Computed values

Q: What does DFT-PBEsol give for orthorhombic AgCuS (#62)?
A: The lattice constant a is 7.898 Å, the lattice constant b is 3.951 Å, the lattice constant c is 6.534 Å, the density is 6.628 g/cm³ and the mean distance to the nearest neighbour is 2.307 Å.
In the lab, AgCuS (stromeyerite, Cmcm) shows a density of 6.26 g/cm³ (from X-ray cell).

Task: estimate the DFT (LDA) result for rhombohedral TlHF₂ (#166).
Answer: volume 17.5 Å³/atom

Task: estimate the DFT (r2SCAN) result for monoclinic NaTiSe₂ (#15).
Answer: density 4.051 g/cm³, mean distance to the nearest neighbour 2.592 Å, lattice constant a 8.081 Å, lattice constant b 8.659 Å, lattice constant c 6.453 Å and β of the conventional cell 123.8 °

Q: What does rev-vdW-DF2 give for InGaO3 (Cmc21) (+2% biaxial strain in the (010) plane)?
A: The volume is 12.9 Å³/atom.
In experiments on unstrained InGaO3 (P63/mmc), the volume is 11.42 Å³/atom (diffraction).

Q: What does DFT-PBEsol give for In6NSb2PAs2 (Cm) (+2.4% biaxial strain in the (001) plane, other dimensions held)?
A: The density of states within about 0.4 eV of the Fermi level is 0.159 states/eV per atom, the energy relative to the unstrained cell is 11.58 meV/atom and the mean in-plane stress, positive in tension is 2.712 GPa.

Q: What does DFT-PBEsol give for tetragonal Ba₃GeSe₄ (#123) (in the Ba₃GeS₄ lattice)?
A: The computed band gap is 1.14 eV.

Q: What does hybrid DFT (HSE06) give for InAl3P2As2 (Cmm2)?
A: The computed smallest direct gap is 1.994 eV.

Task: estimate the DFT (r2SCAN) result for orthorhombic WNb₂Pt (#38).
Answer: density of states within about 0.2 eV of the Fermi level 0.959 states/eV per atom

Task: estimate the HSE12s result for tetragonal LuPt₃Ge (#99).
Answer: computed band gap 0.00 eV

Task: estimate the SG4 result for Sr2Ni2SnSi3 (Cm) (+1.5% uniaxial strain along [100]).
Answer: density of states within about 0.4 eV of the Fermi level 0.467 states/eV per atom

Q: What does BLYP give for KCaPO4 (P21/c) (remark: doubtful)?
A: The hole mass (harmonic mean over directions) is 5.958 m_e.

Task: estimate the DFT-PBEsol result for monoclinic Pb₃Cd₂S₂Te₃ (#8) (in the Pb₃Zn₂S₂Te₃ lattice).
Answer: mean distance to the nearest neighbour 2.812 Å

Task: estimate the DFT (r2SCAN) result for monoclinic Bi₃RuFe₂O₉ (#12).
Answer: density of states within about 0.4 eV of the Fermi level 0.281 states/eV per atom, spin polarisation near the Fermi level -67.64 % and largest spin moment on one atom 4.049 μB

Task: estimate the DFT-PBEsol result for Ge2Se3 (C2/c).
Answer: density 5.558 g/cm³, mean distance to the nearest neighbour 2.496 Å, lattice constant a 8.718 Å, lattice constant b 7.113 Å, lattice constant c 7.558 Å and β of the conventional cell 103.0 °

Q: What does DFT (r2SCAN) give for monoclinic InGaAl₄P₂As₄ (#12)?
A: The density of states within about 0.4 eV of the Fermi level is 0.354 states/eV per atom.

Task: estimate the DFT-PBEsol result for Al8P5As3 (Pm).
Answer: volume 21.4 Å³/atom

Q: What does DFT-PBEsol give for rhombohedral Ag₃TiF₇ (#160)?
A: The computed band gap is 1.32 eV.

Task: estimate the DFT-PBEsol result for orthorhombic SrZrO₃ (#63).
Answer: mean electron mass 0.60 m_e

Q: What does DFT (r2SCAN) give for monoclinic Hf₃Ta₂Co₂ (#12) (at p = 4 GPa)?
A: The lattice constant a is 10.75 Å, the lattice constant b is 3.062 Å, the lattice constant c is 7.962 Å, the density is 14.20 g/cm³, the mean distance to the nearest neighbour is 2.535 Å and the shortest distance from Hf to its first shell of neighbours is 2.517 Å.

Task: estimate the DFT-PBEsol result for hexagonal PrNi₅ (#191) (+2.4% biaxial strain parallel to (0001)) (remark: doubtful: the cells may differ in a second way, such as a distortion that only some of them made, so their differences needn't come from the stated change).
Answer: density of states within about 0.2 eV of the Fermi level 2.513 states/eV per atom

Task: estimate the DFT-PBEsol result for trigonal Ag₂Cu₇Sn₃ (#156).
Answer: energy of formation 0.09 eV/atom

Task: estimate the DFT-PBEsol result for a sheet of Ga4TeSeS2 (-0.75% uniaxial strain along a shortest lattice vector).
Answer: computed band gap 1.48 eV

Q: What does DFT-PBEsol give for trigonal ordered TiW₀.₅Mo₀.₅Co₄ (#156) (+1.8% [0001]/[1-100] shear strain)?
A: The computed band gap is 0.00 eV.

Task: estimate the DFT-PBEsol result for tetragonal ordered Hf₀.₂Zr₀.₈N (#139) (-1.2% biaxial strain parallel to (001)).
Answer: computed band gap 0.00 eV

Task: estimate the BEEF-vdW result for rhombohedral ordered Cd₀.₄Hg₀.₆Se (#160).
Answer: energy of formation -0.30 eV/atom

Task: estimate the SCAN result for Pb3CdSnTe5 (R3m).
Answer: mean electron mass 0.12 m_e

Task: estimate the hybrid DFT (HSE06) result for Sr2CaPBi (P4/mmm) (at 6 GPa).
Answer: change in volume -12.39 %

Q: What does SevenNet-l3i5 (machine-learned potential) give for cubic Ba₂LaSbO₆ (#225)?
A: The volume is 16.7 Å³/atom.

Task: estimate the DFT (r2SCAN) result for orthorhombic InYS₂ (#67).
Answer: energy of formation -1.40 eV/atom

Task: estimate the rev-vdW-DF2 result for rhombohedral Ge₂Bi₂S₂Te₃ (#160) (-1.6% biaxial strain parallel to (0001)).
Answer: volume 28.2 Å³/atom

Task: estimate the HSE06+D3(BJ) result for gray As.
Answer: volume 20.2 Å³/atom
Experimentally, it has a volume of 21.52 Å³/atom (299 K, diffraction).

Task: estimate the DFT (r2SCAN) result for hexagonal InAl₂C (#194) (at p = 6 GPa).
Answer: lattice constant a 3.079 Å, lattice constant c 13.66 Å, density 5.352 g/cm³, mean distance to the nearest neighbour 2.283 Å, shortest distance from Al to its first shell of neighbours 2.049 Å and longest distance from Al to its first shell of neighbours 2.049 Å